PbCl2 (Fm-3m); r2SCAN; volume: 28.6 Å³ per atom [experimental value: PbCl2 (Pnma): volume = 25.91 Å³/atom (diffraction)]
Mo7C2 (P21); r2SCAN; volume: 13.6 Å³ per atom
LiMgVO4 (Cmcm); r2SCAN+rVV10; volume: 10.6 Å³ per atom [experimental value: volume = 10.80 Å³/atom (293 K, diffraction)]
CuRuO3 (Cmmm); r2SCAN; volume: 10.9 Å³ per atom
Hg3Cd4Te6I2 (Cm); r2SCAN+rVV10; volume: 35.6 Å³ per atom
LaZnO2 (P-1); r2SCAN; volume: 18.0 Å³ per atom
Ti2MnCuAl4 (P4/mmm); PBEsol; volume: 14.4 Å³ per atom
Mg3IrO6 (R3); r2SCAN; volume: 10.4 Å³ per atom
Ta3Te (C2/m), no spin; r2SCAN; volume: 22.4 Å³ per atom
Ca2C3 (C2/m); r2SCAN+rVV10; volume: 14.4 Å³ per atom
Sc2Mn5 (C2); r2SCAN; volume: 16.5 Å³ per atom
RuCu3Si3 (P-1); r2SCAN; volume: 12.8 Å³ per atom
LiGdHfO4 (P4/nmm); r2SCAN; volume: 13.4 Å³ per atom
Y2Ge (Cmcm); r2SCAN; volume: 26.1 Å³ per atom
Mn4Fe3Sb3 (Amm2); r2SCAN+rVV10; volume: 16.9 Å³ per atom
Sr3Ca5Mn8O24 (Pmc21); r2SCAN+U; volume: 10.6 Å³ per atom
LaCuSiTe4 (P4/nbm); r2SCAN+rVV10; volume: 30.1 Å³ per atom
LiB2C5N (Pnma); r2SCAN; volume: 8.8 Å³ per atom
Mn2FeRu (P4/mmm); r2SCAN; volume: 13.3 Å³ per atom
Ti3O5 (P-1); r2SCAN+U; volume: 10.9 Å³ per atom [experimental value: Ti3O5 (Cmcm): volume = 10.77 Å³/atom (diffraction)]
ZrAu2Al2 (F-43m); r2SCAN; volume: 17.7 Å³ per atom
Mg2GeO4 (Imma); r2SCAN; volume: 10.3 Å³ per atom [experimental value: Mg2GeO4 (Fd-3m): volume = 10.01 Å³/atom (diffraction)]
Li3YMn2Zr2N6 (Pc); r2SCAN; volume: 11.2 Å³ per atom
Li2NiMn2AlO8 (P21); r2SCAN+U; volume: 9.4 Å³ per atom